Simulation summary

* Co2FeAl (Fm-3m, no. 225), +0.5% uniaxial strain along [001]: EAM (force field) E_strained − E_unstrained 0.097 meV per atom, σ (uniaxial, tension positive) 0.509 GPa
* YGaAlN3 (P3m1): DFT-PBEsol εs 12.4
* Ge3Si7 (Cm), -1% biaxial strain in the (100) plane: DFT (LDA) average electron effective mass 0.27 m0
* Ta4VN5 (P-6m2, no. 187), +1.6% biaxial strain in the (0001) plane: DFT-r2SCAN cell volume per atom 10.7 Å3/atom
* ordered PbZr0.5Ti0.5O3 (I4mm, no. 107): DFT-PBE calculated min. direct gap 2.913 eV
* SnPb5C4Ge2 (P3m1, no. 156): DFT-PBEsol cell volume per atom 21.4 Å3/atom
* fluorite-type CoSi2 (Fm-3m, no. 225), -0.75% biaxial strain in the (111) plane: GFN1-xTB (tight binding) cell volume per atom 13.6 Å3/atom [lab value: unstrained CoSi2 (Fm-3m): volume 12.87 Å³/atom (diffraction)]
* PbZn5S6 (P3m1, no. 156): DFT-PBE ρ 4.541 g/cc, average nearest-neighbour interatomic distance 2.395 angstrom, lattice parameter a 3.889 angstrom, lattice parameter c 20.28 angstrom, mean Pb-site bond distance (CN = 4) 2.826 angstrom
* ordered InTe0.5S0.5 (Pmn21, no. 31): HSE06@PBE calculated electronic band gap 1.61 eV
* Mo3ReS5Se3 (Pm, no. 6), -0.75% biaxial strain in the (001) plane: GFN1-xTB (tight binding) (remark: doubtful: it relaxed to a cell whose proportions differ from the given one's by over 8%) cell volume per atom 18.2 Å3/atom
* GdLaP10 (P21/m, no. 11): PBE+U maximum atom-resolved spin moment 6.890 μB
* ordered CuTe0.5Se0.5 (P-6m2, no. 187): DFT-PBE ρ 7.272 g/cc, average nearest-neighbour interatomic distance 2.643 angstrom, lattice parameter a 4.049 angstrom, lattice parameter c 5.366 angstrom, mean Te-site bond distance (CN = 6) 2.719 angstrom
* ordered K1.5Na1.5Cu3As2 (Cm, no. 8), -2.25% biaxial strain in the (001) plane: DFT-PBEsol lattice parameter a 13.49 angstrom, unit-cell edge length b 5.330 angstrom, lattice parameter c 9.650 angstrom, ρ 4.237 g/cc, average nearest-neighbour interatomic distance 2.665 angstrom, minimum first-shell distance around Na 3.090 angstrom
* HfNbN2 (C2/m, no. 12), +2.4% uniaxial strain along [100]: DFT-PBE lattice parameter a 12.53 angstrom, unit-cell edge length b 3.052 angstrom, lattice parameter c 5.328 angstrom, ρ 10.93 g/cc, average nearest-neighbour interatomic distance 2.223 angstrom, minimum first-shell distance around Hf 2.232 angstrom
* Bi2WO6 (Aea2, no. 41): DFT (LDA) (remark: doubtful: it includes the strain energy of another functional's geometry) E_form -2.04 eV per atom [lab value: Bi2WO6 (Pca21): formation enthalpy -1441 kJ/mol (oxide-melt solution calorimetry)]
* CoGa3 (P42/mnm), -1% uniaxial strain along [001]: PET-OMat-S (machine-learned potential) cell volume per atom 15.9 Å3/atom [lab value: unstrained CoGa3 (P42/mnm): volume 15.60 Å³/atom (diffraction)]